DFT results

compound	symmetry	method	volume [Å³ per atom]	experimental value
Zr3NiIr2InGa2	Amm2	r²SCAN	17	-
C₁₀H₁₁BrN₃O₃Re	P1̄	r2SCAN+rVV10	11	-
Cs₃Rb₂InI₆	C2/m	r2SCAN+rVV10	51	-
Rb4TlZn3F12	Im-3m	r²SCAN	15	-
ScZrNiZn	F-43m	r²SCAN	17	-
Hf₂Pd	Fd3̄m	r²SCAN	20	Hf2Pd (I4/mmm): volume = 19.48 Å³/atom (diffraction)
SrNi4SbAs2	P4/mmm	r²SCAN	18	-
MnIr₅	Amm2	r²SCAN	14	-
Na3In2RhO6	C2/m	r²SCAN	12	-
NbW₅Mo₄	P4/mmm	r²SCAN	16	-
Ba2CuO2F	R-3m	r²SCAN	22	-
TlMn2InCl6	C2/c	r2SCAN+U+rVV10	29	-
AlSnIrO₆	P3̄1c	r²SCAN	10	-
ScZrPt₆	P4/mmm	r²SCAN	16	-
LaB₂O₄Br	P1̄	r²SCAN	14	-
C₁₈H₁₉N	C2	r2SCAN+rVV10	9	-
Y₃FeCo₈	R3̄m	r²SCAN	15	-
Sr3Al2Sn2	Immm	r²SCAN	32	volume = 31.21 Å³/atom (diffraction)
MnSb₂F₈	C2/m	r2SCAN+U+rVV10	15	-
MgZr₅Al₃	P6₃/mcm	r²SCAN	20	-
YRh₄Ga₃	R3̄m	r²SCAN	15	-
Zn₃Fe₄Mo₆O₂₄	P1̄	r2SCAN+U	14	-
CsLiCd₂Cl₆	C2/c	r2SCAN+rVV10	33	-
Nb₃VRu₂	Cmmm	r²SCAN	16	-